Li3Pb (Fm-3m): theory against experiment

Lattice constant a: calculated: GGA-PBE 6.692 Å; r²SCAN 6.645 Å; GGA-PBEsol 6.609 Å | experiment: 6.687 Å (295 K, X-ray diffraction)
Volume: calculated: PW91 18.8 Å³/atom; MACE-MPA-0 (machine-learned potential) 19.19 Å³/atom; revTPSS 18.63 Å³/atom; SCAN 18.37 Å³/atom; GGA-PBEsol 18.06 Å³/atom; revPBE+D3(BJ) 16.63 Å³/atom; r²SCAN 18.51 Å³/atom; PBE+D3 17.74 Å³/atom; r2SCAN+D3(BJ) 17.88 Å³/atom; PET-OMAD-S (machine-learned potential) 18.09 Å³/atom; GGA-PBE 18.79 Å³/atom; r2SCAN+rVV10 18.26 Å³/atom; PET-MAD-S 1.6 (machine-learned potential) 18.44 Å³/atom; WC 18.61 Å³/atom | experiment: 18.69 Å³/atom (diffraction)
Density: calculated: GGA-PBE 5.04 g/cm³; r2SCAN+rVV10 5.18 g/cm³; r²SCAN 5.12 g/cm³; GGA-PBEsol 5.234 g/cm³ | experiment: 5.06 g/cm³ (β-Li3Bi type, X-ray density, X-ray diffraction)